Task: estimate the PBEsol result for MgCu2-type BaRh2.
Answer: ΔEf -0.10 eV atom⁻¹

Task: estimate the r2SCAN result for CuS2Sm (P21/c).
Answer: V/N 19.3 Å3/atom
In experiments on CuS2Sm (P21/c), the volume is 19.29 Å³/atom (diffraction).

Task: estimate the PBE result for GeIr3La2 (R-3m).
Answer: ΔEf -0.72 eV atom⁻¹

Task: estimate the r2SCAN result for MoP4 (C2/c).
Answer: net magnetization 0.00 μB per atom